Computed values

Pd4Ca3P4 (Pmmm) by linear response in PBEsol → electron-phonon coupling constant 0.38
TaCoNi2 (Amm2) by r²SCAN → energy liberated on incorporation of N2 4.47 eV per molecule, N2 uptake by weight in the first reaction step 0.8 %
ZrGeTe4 (Cmc21) by r2SCAN+rVV10 → atomic volume 30 Å³ per atom; vs experiment: volume 29.04 Å³/atom (150 K, diffraction)
CdLi4O3 (Imm2) by HSE06 → theoretical direct band gap 3.36 eV
K2SiAs2 (Ibam) by r²SCAN → theoretical band gap 1.3 eV
V3BaO8 (P21/m) by r2SCAN+U+rVV10 → atomic volume 13 Å³ per atom
FeO2H2 (P-3m1) by r2SCAN+U+rVV10 → maximum on-site magnetic moment 3.52 μB, magnetization 0.00 T, ferromagnetic stabilization energy relative to the lowest competing magnetic order -1 meV per magnetic atom; vs experiment: ordered moment 3.5 μB (for Fe, 10 K, neutron powder diffraction)
Mn2LuSi2 (I4/mmm) by r²SCAN → total magnetic moment per atom 0.0 Bohr magnetons per atom
MgBe2Se3 (Cmc21) by diffusion Monte Carlo on cohesion (with LDA's fixed nodes, against r2SCAN) → ΔE_coh (DMC − DFT) -0.08 eV per atom
SnHgK2Te4(301) slab (I-42m) by r²SCAN → surface energy γ 0.3 J m⁻²
cristobalite-type BAsO4 (I-4) by HSE06 → theoretical band gap 6.8 eV
RhSr2 (Fm-3m) by the relaxation of a second structure type (r2SCAN) → change in DFT band gap on going to the rutile structure 0.00 eV, ΔV/V_initial (initial phase → rutile phase) 12.1 %